Computed values

At the BEEF-vdW level, V4C2AsP3 (Pm, #6) shows a ΔEf of -0.39 eV/atom.

According to r2SCAN+rVV10, LaHgAsO (P4/nmm, #129) has a ΔEf of -1.86 eV/atom.

According to PBEsol, MoIr (Cmmm, #65) has a ΔEf of -0.21 eV/atom.

According to r2SCAN, BaMgAu2Al2 (P-3m1, #164) has a ΔEf of -0.63 eV/atom.

At the PBEsol level, Cu2ZnSnS4 (Pmn21) shows a ΔEf of -0.49 eV/atom. Measurements on Cu2ZnSnS4 (I-4) find a formation enthalpy of -468 kJ/mol (at 298 K, by reaction calorimetry from simple sulphides).

According to SevenNet-0 (machine-learned potential), Ta2V2W3 (R-3m, #166) has a ΔEf of -0.19 eV/atom.

According to LDA, Mg2CdZnS4 (R3m, #160) (remark: doubtful: it includes the strain energy of another functional's geometry) has a ΔEf of -1.08 eV/atom.

At the PBEsol level, Ti4O5 (I4/m, #87) shows a ΔEf of -2.85 eV/atom.

According to r2SCAN, BaCrSO (P21/m, #11) has a ΔEf of -1.95 eV/atom.

According to r2SCAN, MgCd2CoO4 (R3m) (remark: not the ground state) has a ΔEf of -1.51 eV/atom.

According to r2SCAN+SOC, CdZn3S2Te2 (R3m, #160) (remark: doubtful: it includes the strain energy of another functional's geometry) has a ΔEf of -0.65 eV/atom.

At the AM05 level, BeZnTe2 (Pmn21, #31) (remark: doubtful: it includes the strain energy of another functional's geometry) shows a ΔEf of -0.35 eV/atom.

According to SevenNet-0 (machine-learned potential), Sr2CaPt3Si6 (C2/m, #12) has a ΔEf of -0.72 eV/atom.

According to MS-B86bl, PdAl2 (P-62m, #189) has a ΔEf of -0.66 eV/atom.

At the r2SCAN level, La2Pd4PtAu3Ag2 (Pm) shows a ΔEf of -0.66 eV/atom.

At the SevenNet-l3i5 (machine-learned potential) level, BaPdGa (P-6m2, #187) shows a ΔEf of -0.63 eV/atom.

According to r2SCAN-L, NbCd3 (Pm-3m) has a ΔEf of 0.14 eV/atom.

According to SevenNet-0 (machine-learned potential), Ag4CuIn (P3m1, #156) has a ΔEf of 0.07 eV/atom.

At the r2SCAN+rVV10 level, SrCdAsI (R-3m, #166) (remark: doubtful: it includes the strain energy of another functional's geometry) shows a ΔEf of -1.29 eV/atom.

According to r2SCAN+rVV10, Sc2NbZn (P4/mmm, #123) has a ΔEf of -0.12 eV/atom.

According to PET-OMat-S (machine-learned potential), HfPtNiGa (P-6m2, #187) has a ΔEf of -0.79 eV/atom.

At the MACE-MPA-0 (machine-learned potential) level, Rb2LiSb (F-43m) shows a ΔEf of -0.29 eV/atom.

At the HSE06 level, Pb3HgSe4 (P4/mmm) shows a ΔEf of -0.45 eV/atom.

According to LDA, Zr4PbGe (Imma, #74) (remark: doubtful: it includes the strain energy of another functional's geometry) has a ΔEf of -0.47 eV/atom.

At the PBEsol level, Li2ScGaTe4 (I-4, #82) shows a ΔEf of -0.75 eV/atom.

At the LDA level, La4SnSe3 (I4/mmm, #139) (remark: doubtful: it includes the strain energy of another functional's geometry) shows a ΔEf of -1.71 eV/atom.

According to LDA, Sr4SbAs (Cmcm, #63) has a ΔEf of -1.00 eV/atom.

According to PET-OMat-S (machine-learned potential), Pd2Cu3In3 (P-62m, #189) (remark: doubtful: it relaxed to a cell whose proportions differ from the given one's by over 8%) has a ΔEf of -0.16 eV/atom.

At the PET-OMat-S (machine-learned potential) level, Cu2ZnSnSe3S (Cm) shows a ΔEf of -0.41 eV/atom.

According to rVV10, V2MoTe6 (C2/m, #12) has a ΔEf of -0.21 eV/atom.

According to PBEsol, HfTa2NbC4 (P4/mmm) has a ΔEf of -0.76 eV/atom.

At the HSE06 level, BaNi (P63/mmc, #194) shows a ΔEf of 0.07 eV/atom.